crystal	symmetry	case	method	remark	result	observed
WMn2Ge	P4/mmm	+2.25% biaxial strain in the (001) plane	PBEsol+DMFT	-	calculated E_g 0.00 eV	-
Ge3Sn2SeTe4	Imm2	-	HSE06 hybrid DFT	-	calculated E_g 0.26 eV	-
KLiMnO2	C2/m	spins alternating (010) planes	HSE06 hybrid DFT	-	calculated E_g 2.35 eV	-
UCu2P2	P-3m1	-	TM	-	D(E) averaged from about 0.2 eV below to about 0.2 eV above E_F 0.518 states/eV per atom; spin polarization near the Fermi level 99.17 %; largest local spin magnetic moment μ_spin 1.970 μ_B	ordered moment 2 μB (for U)
BaMnO3	P-3m1	-	r2SCAN meta-GGA	not the ground state	D_calc 6.372 g/cc; average nearest-neighbour interatomic distance 2.097 Å; lattice parameter a 5.612 Å; unit-cell edge length c 11.48 Å; Mn-site bond length averaged over the 6 nearest neighbours 1.928 Å	BaMnO3 (β, hexagonal, P63/mmc): density 6.11 g/cm³ (X-ray density)
KLiTeBr4Cl2	C2	-	MGGAC	-	electron band mass 1.20 m₀	-
Al8P5Bi3	Amm2	-	DFT (PBEsol)	-	K_0 66 GPa	-
Fe2RuAl3	P4/mmm	-	PET-OMat-S (machine-learned potential)	-	K_0 154 GPa	-
CaTa2O6	C2/m	-	vdW-DF-C09	-	electron band mass 1.16 m₀	-
ReNiSn	F-43m	-	PBEsol+SOC	-	magnetic moment per atom 0.63 Bohr magnetons per atom	-
VPt2S6	P-3m1	at 8 GPa	HSE12s	-	magnetic moment per atom 0.12 Bohr magnetons per atom	-
SrCaNb2O6	Pmn21	+0.75% uniaxial strain along [010]	BEEF-vdW	-	calculated E_g 0.00 eV	-
Y3AlN	Pm-3m	-	r2SCAN meta-GGA	-	K_0 94 GPa	-
Ru4Rh2NiAl7	C2/m	-	DFT (PBEsol)	-	V/N 12.9 Å³/atom	-
Ta4N5	I4/m	-1% biaxial strain in the (100) plane	r2SCAN meta-GGA	-	D(E) averaged from about 0.2 eV below to about 0.2 eV above E_F 0.165 states/eV per atom; strain energy per atom 5.436 meV atom⁻¹; direction-averaged in-plane stress σ_ip (positive for tension) -7.595 GPa	-
Lu3InC	Pm-3m	-	PET-OMat-S (machine-learned potential)	-	V/N 21.8 Å³/atom	-